According to GFN1-xTB (tight binding), zinc-blende BP (F-43m) (at 12 GPa) has an average volume per atom of 11.2 Å^3/atom. Measurements on BP (F-43m) at ambient pressure find a volume of 11.77 Å³/atom (diffraction).
According to PBEsol, TiTaMoAl (P4mm) has an average volume per atom of 16.1 Å^3/atom.
At the PET-OMAD-S (machine-learned potential) level, RbO3Br (R3m) ((0001) in-plane biaxial strain of +0.5%) shows an average volume per atom of 17.9 Å^3/atom.
At the optB88-vdW level, graphite (C) (P6_3/mmc) ((0001) in-plane biaxial strain of -1%) shows an average volume per atom of 8.6 Å^3/atom. As measured, unstrained C (P63/mmc) has a volume of 8.82 Å³/atom (diffraction).
At the PBEsol level, Nb (under an applied pressure of 3 GPa) shows an average volume per atom of 17.2 Å^3/atom. In the lab, Nb (Im-3m) at ambient pressure shows a volume of 18.56 Å³/atom (diffraction).
According to r²SCAN, B1 ZrN (under an applied pressure of 2.5 GPa) has an average volume per atom of 11.9 Å^3/atom. In experiments on ZrN (Fm-3m) at ambient pressure, the volume is 11.99 Å³/atom (diffraction).
According to r²SCAN, perovskite CaNiH3 has an average volume per atom of 8.6 Å^3/atom. In the lab, it shows a volume of 8.96 Å³/atom (diffraction).
At the LAK level, GaSb ((001) in-plane biaxial strain of +1.2%) shows an average volume per atom of 31.1 Å^3/atom.
According to PBEsol, CdZn2O3 (I-4m2) has an average volume per atom of 13.2 Å^3/atom.
According to LDA, Pd (uniaxial strain ε = +2.4% along [001]) has an average volume per atom of 14.1 Å^3/atom. In experiments on unstrained Pd (Fm-3m), the volume is 14.75 Å³/atom (diffraction).
According to LDA, Ti2CAs (R-3m) has an average volume per atom of 12.8 Å^3/atom.
According to PBE, CdSe (Cmc21) has an average volume per atom of 30.1 Å^3/atom. Experiment gives CdSe (P63mc) a volume of 28.05 Å³/atom (diffraction).